compound  space group  case  theory  remark  result  observed
Pb3 Se1 Te2  P6̄m2, hexagonal  -  PET-OMat-S (machine-learned potential)  -  C44 21.00 GPa  -
Cl2 Mg1  -  2D sheet  PBE+D3(BJ)  -  electron band mass 0.41 mₑ  -
C1 Sn1  R3m, rhombohedral  +1.5% biaxial strain parallel to (0001), zero out-of-plane strain  DFT (r2SCAN)  -  theoretical band gap 0.7 eV  -
Ag2 Bi1 Co7 Sn2  P3m1, trigonal  -  SevenNet-0 (machine-learned potential)  -  wavenumber of the lowest-lying optical phonon at the Brillouin zone centre (negative if imaginary) 30.43 cm-1  -
half-Heusler LiAuSb  -  +1.5% uniaxial deformation along [110]  DFT (LDA)  -  density ρ 8.788 g/cm³; ⟨dNN⟩ 2.711 angstrom; shortest Sb–neighbor distance in the first coordination shell 2.709 angstrom; longest Sb–neighbour distance in the first coordination sphere 2.719 angstrom; avg. transverse strain εT -0.643 %  -
wurtzite SiGe  -  -  DFT (LDA)  -  cell volume per atom 21 Å³/atom  -
SnC3  P-4m2  -  DFT-PBE  -  Hill shear modulus 125.6 GPa; VRH Young's modulus 310.8 GPa; C11 386.3 GPa; C12 46.75 GPa; C13 115.0 GPa  -
β-Si3N4  P63/m  -  DFT-PBEsol  -  cell volume per atom 11 Å³/atom  volume 10.39 Å³/atom (200 K, diffraction)
Br2 Cl1 Cu1 Na2  P3m1, trigonal  -  DFT (LDA)  doubtful: it includes the strain energy of another functional's geometry  formation energy from the elements -1.3 eV per atom  -
wurtzite CdS  -  at the lattice parameters of HgS  HSEsol  -  theoretical band gap 2.0 eV  unstrained CdS (P63mc): band gap 2.42 eV
Ce1 Fe1 P2 Ru1  I4̄m2, tetragonal  -  DFT (LDA)  -  cell volume per atom 15 Å³/atom  -
Na4 O4 Sn1  P1̄, triclinic  +1% uniaxial deformation along [001]  DFT-PBE  -  electron band mass 0.38 mₑ  -
Pt4SSe3Te4  P3m1  +2% uniaxial strain along [0001], other dimensions held  PBE+D3(BJ)  -  ⟨dNN⟩ 2.603 angstrom; shortest Se–neighbor distance in the first coordination shell 2.556 angstrom; longest Se–neighbour distance in the first coordination sphere 2.584 angstrom  -
Ta2O5  Cmmm  +1% biaxial strain in the (100) plane, other dimensions held  DFT (r2SCAN)  -  directional harmonic mean hole mass ⟨1/mh*⟩⁻¹ 2.187 mₑ; strain energy Es 4.811 meV per atom; half-trace of the in-plane stress tensor (compression negative) 5.865 GPa  -
Cr1 Re1 S4  P6̄m2, hexagonal  -  optB86b-vdW  doubtful: it includes the strain energy of another functional's geometry  formation energy from the elements -0.6 eV per atom  -
Nb1 O4 V1  I4₁md, tetragonal  -4.5% uniaxial deformation along [001]  DFT-PBEsol  -  cell parameter a 6.712 angstrom; unit-cell edge length c 5.622 angstrom; density ρ 5.451 g/cm³; ⟨dNN⟩ 1.950 angstrom; shortest V–neighbor distance in the first coordination shell 1.947 angstrom; longest V–neighbour distance in the first coordination sphere 1.961 angstrom  -
Co1 In1 Nb2 S2  Pm, monoclinic  +1.5% (001) biaxial strain  SevenNet-0 (machine-learned potential)  -  strain energy Es 3.932 meV per atom; half-trace of the in-plane stress tensor (compression negative) 2.467 GPa  -
Al2 La1 O6 Y1  R32, rhombohedral  +3.6% [112̄0] uniaxial strain, lateral dimensions fixed  r²SCAN+D3(BJ)  -  direction-averaged n(0) 2.036  -
Ni1 Pd4 Si8 Ti3  Pm, monoclinic  -1.5% [100] uniaxial strain, lateral dimensions fixed  DFT-PBE  -  DOS near EF (about ±0.4 eV) 0.426 states/eV per atom; strain energy Es 2.765 meV per atom; uniaxial stress (+ tensile, − compressive) -3.929 GPa  -
AlB5P6  Amm2  at 3 GPa  PBE+D3(BJ)  -  cell volume per atom 15 Å³/atom  -
Pb1 Pd3 S4  Pmmm, orthorhombic  -  DFT (LDA)  -  DOS near EF (about ±0.2 eV) 0.375 states/eV per atom  -
defect chalcopyrite CdGa₂Se₄  -  -  DFT (LDA)  -  theoretical band gap 1.3 eV  band gap 2.43 eV (defect chalcopyrite, 298 K)
Ge3 Si5 Ti8  P2/m, monoclinic  +2% uniaxial deformation along [001]  DFT-PBEsol  -  DOS near EF (about ±0.4 eV) 0.574 states/eV per atom; strain energy Es 2.616 meV per atom; uniaxial stress (+ tensile, − compressive) 3.135 GPa  -
thortveitite-type In₂Ge₂O₇  -  -  r²SCAN+rVV10  without LO-TO splitting  highest Γ-point phonon frequency 1025 cm-1  -